| compound | space group | case | experimental value | method | volume per atom [Å³/atom] |
|---|---|---|---|---|---|
| Ti3Nb2N5 | No. 71 | - | - | GGA-PBE | 10.1 |
| GaIn3O6 | No. 146 | - | - | MACE-MPA-0 (machine-learned potential) | 12.3 |
| Pd | - | biaxially strained by -1% in the (001) plane | unstrained Pd (Fm-3m): volume = 14.75 Å³/atom (diffraction) | MACE-MPA-0 (machine-learned potential) | 15.4 |
| Bi3Ni4Sb | No. 187 | - | - | MACE-MPA-0 (machine-learned potential) | 19.4 |
| HfTiCN | No. 123 | biaxially strained by +2% in the (001) plane | - | r²SCAN | 11.4 |
| Ni3Pt3FeMn | No. 115 | - | - | PET-OMat-S (machine-learned potential) | 13.2 |
| PHF2 | No. 19 | biaxially strained by -1.5% in the (001) plane | - | rev-vdW-DF2 | 13.0 |
| Pb2CGe | R3m | - | - | PET-OMat-S (machine-learned potential) | 26.0 |
| NiPt2Co | No. 47 | - | - | GGA-PBE | 13.4 |
| SnSi2CGe2 | No. 119 | biaxially strained by -1.6% in the (001) plane | - | r²SCAN | 18.7 |
| TiO2-II | No. 60 | uniaxially strained by +0.8% along [001] | unstrained TiO2 (P42/mnm): volume = 10.38 Å³/atom (diffraction) | LAK | 10.5 |
| SnMoS4 | P-6m2 | at 0.5 GPa | - | rev-vdW-DF2 | 19.7 |
| Ni2CaP2 | No. 139 | - | - | GGA-PBEsol | 13.8 |
| Zn5MgO6 | No. 8 | - | - | MACE-MPA-0 (machine-learned potential) | 12.4 |
| SnSi2C3 | No. 8 | biaxially strained by -1.5% in the (001) plane | - | GGA-PBE | 12.0 |
| BiRu3Hf3AsP | No. 174 | 2.5 GPa | - | GGA-PBEsol | 16.4 |
| Al3Ga5Te8 | No. 156 | - | - | PET-MAD-S 1.6+D3(BJ) (machine-learned potential) | 30.5 |
| Sc2YAs3 | No. 123 | - | - | PET-MAD-S 1.6 (machine-learned potential) | 22.1 |
| TiZrSr2O6 | No. 123 | 3 GPa | - | rigid-ion Morse (force field) | 13.0 |
| Sn2CuAu | No. 164 | biaxially strained by -0.8% in the (10-10) plane | - | GGA-PBE | 21.3 |
| C40 VSi2 | No. 180 | biaxially strained by +1% in the (0001) plane | unstrained VSi2 (P6422): volume = 12.82 Å³/atom (diffraction) | PET-OMAD-S (machine-learned potential) | 12.6 |
| Co2CaO4 | No. 62 | - | - | PET-OMat-S (machine-learned potential) | 9.6 |
| Sn2V | No. 70 | uniaxially strained by +0.8% along [010] | unstrained Sn2V (Fddd): volume = 20.24 Å³/atom (diffraction) | GGA-PBEsol | 19.7 |
| Mn3TiO6 | No. 146 | - | - | GGA-PBEsol | 10.0 |